| Formula | Space group | Method | Remark | Formation energy [eV/atom] | lab value |
|---|---|---|---|---|---|
| CsRbVF₆ | Cmcm | PBE+U | - | -3.2 | - |
| SrCaRu₂O₆ | P4/mmm | PBE | - | -1.7 | - |
| RuCo | R3̄m | PBE | - | 0.2 | - |
| Mn3PtCo2Sb3 | P3m1 | LDA | doubtful: it includes the strain energy of another functional's geometry | 0.0 | - |
| SnSiGe₂ | Pmm2 | rSCAN | doubtful: it includes the strain energy of another functional's geometry | 0.1 | - |
| Nb2WCN2 | P3m1 | PBEsol | - | -0.9 | - |
| IrPt₃Si₄ | Pm | PET-MAD-S 1.6 (machine-learned potential) | - | -0.7 | - |
| Ca2LaGeP | P4mm | SevenNet-0 (machine-learned potential) | doubtful: it relaxed to a cell whose proportions differ from the given one's by over 8% | -0.4 | - |
| EuMgF₄ | Cmcm | PBE+U | - | -3.9 | - |
| V₂Si₃C₅ | P3m1 | revTPSS | doubtful: it includes the strain energy of another functional's geometry | 0.0 | - |
| NbMoSSe₃ | P3m1 | PBE+D3(BJ) | - | -0.8 | - |
| SnHgSTe | R3m | PBE | doubtful: it includes the strain energy of another functional's geometry | -0.1 | - |
| hafnium(IV) oxide | C2/m | MACE-MPA-0 (machine-learned potential) | - | -3.7 | HfO2 (P21/c): formation enthalpy -1145 kJ/mol (298 K, Barin thermochemical tables) |
| LaY₃Si₆N₈O₆ | Cm | PBE | doubtful: it includes the strain energy of another functional's geometry | -2.2 | - |
| KScZr₂O₆ | Pmm2 | PBEsol | - | -3.1 | - |
| TaNbGe₂Si₂ | Cm | WC | doubtful: it includes the strain energy of another functional's geometry | -0.4 | - |
| AuAlSn₂ | P3̄m1 | WC | - | -0.1 | - |
| Rb₄ZnPAs | R3m | MACE-MPA-0 (machine-learned potential) | - | -0.4 | - |
| Mg₅Zn₂O₇ | C2/m | MACE-MPA-0+D3(BJ) (machine-learned potential) | - | -2.5 | - |
| In₂AlSbAs₂ | Imm2 | PET-MAD-S 1.6 (machine-learned potential) | - | -0.3 | - |
| Sr₂ZrHfO₆ | Fm3̄m | PBE | doubtful: it includes the strain energy of another functional's geometry | -3.3 | - |
| AuBiS₄ | P2/m | PBE | doubtful: it includes the strain energy of another functional's geometry | -0.1 | - |
| Hf₂SiGe | Pmmm | r²SCAN | doubtful: it includes the strain energy of another functional's geometry | -0.5 | - |
| SnSi₂ | Fm3̄m | SCAN | doubtful: it includes the strain energy of another functional's geometry | 0.9 | - |